First-principles data

We ran HSEsol on CuMn4S8 in F-43m, no. 216 (remark: not the ground state) and found that its computed energy gap is 0.00 eV. We ran GW (G0W0 from r2SCAN) on Pb_Sn in 4H-tin disulfide (sublattice concentration 1/8) and found that its computed largest gap near E_F is 1.132 eV and its computed ε(lowest unoccupied) − ε(highest occupied) is 1.132 eV. Experimentally, undoped SnS2 (4-layer polytype, P63mc) has a band gap of 2.22 eV (optical absorption).